{"formula": "Ta2GaAl", "sg": "Pmmm, No. 47", "xc": "LDA", "DOS near EF (about ±0.2 eV) [states/eV per atom]": 0.394, "⟨vF⟩ [10⁵ m/s]": 5.635}
{"formula": "ilmenite-type manganese metagermanate", "xc": "LDA", "maximum local spin moment [μB]": 4.699, "experiment": "ordered moment 4.6 μB (for Mn, 4.2 K, time-of-flight neutron powder diffraction)"}
{"formula": "ScBiO2Te", "sg": "I4mm, No. 107", "xc": "GW (G0W0 from PBE)", "computed electronic band gap [eV]": 1.5}
{"formula": "titanium diselenide", "case": "2D slab, +2.4% biaxial strain in its plane", "xc": "GFN1-xTB (tight binding)", "remark": "doubtful: the gap is so narrow that the bands may be crossed or inverted", "computed minimum direct band gap [eV]": 0.100}
{"formula": "PdNb2S6", "case": "2D slab, +2% biaxial strain in its plane", "xc": "GGA-PBE", "DOS near EF (about ±0.2 eV) [states/eV per atom]": 0.147}
{"formula": "NbPF", "sg": "P-6m2", "xc": "rev-vdW-DF2", "formation energy per atom [eV per atom]": -1.1}
{"formula": "Mn2CoO3", "sg": "P-3m1, No. 164", "xc": "GGA-PBEsol", "remark": "doubtful", "formation energy per atom [eV per atom]": -1.0}
{"formula": "Ba3BPO3", "sg": "P6_3/mmc, No. 194", "case": "+2% biaxial strain in the (0001) plane", "xc": "r²SCAN", "minimum optical phonon frequency ω_min at the Γ point (imaginary modes negative) [cm^-1]": 44.58, "direction-averaged optical dielectric constant": 4.688, "long-wavelength refractive index n∞ averaged over polarisation directions": 2.165}